Simulation summary

1. W3Mo [P21/m], (010) surface, 4.4 Å film: PBEsol density of states within about 0.2 eV of the Fermi level 0.998 states/eV per atom
2. Mg2SnO4 [Pbam]: PBEsol+D3 (remark: doubtful: it includes the strain energy of another functional's geometry) energy of formation -2.38 eV/atom
3. Ga2NP [R3m], point defect Ge_{P}, 1 in 7: PBEsol lattice constant a 3.494 Å, lattice constant c 17.74 Å, mean distance from the doped site to its 4 nearest neighbours 2.334 Å, change in volume per atom 0.579 %
4. ThOS [P4/nmm]: HSE03 theoretical band gap 1.85 eV; vs expt.: band gap = 2.22 eV (single crystal, single-crystal optical absorption)
5. GaAlAsSb [P3m1], point defect O_{As} (next to 4 Al), 12.5% O: LDA (remark: doubtful) net spin moment of the cell 0.311 μB, largest spin moment on one atom 0.055 μB
6. SiGe5N8 [Pm], point defect Al_{Ge} (site 5 of 5), 1 in 10: HSEsol (remark: doubtful: the k-mesh, or the interpolation on it, may be too coarse) theoretical widest gap near the Fermi level 2.925 eV, net spin moment of the cell 0.002 μB, largest spin moment on one atom 0.230 μB
7. (100) alpha-cristobalite-like CO2 surface, 9.9 Å film: LDA ionization energy 8.46 eV
8. SiGe [P1], point defect As_{Ge} (site 4 of 4), 1 in 16: LDA (remark: doubtful: it includes the strain energy of another functional's geometry) substitution energy 0.49 eV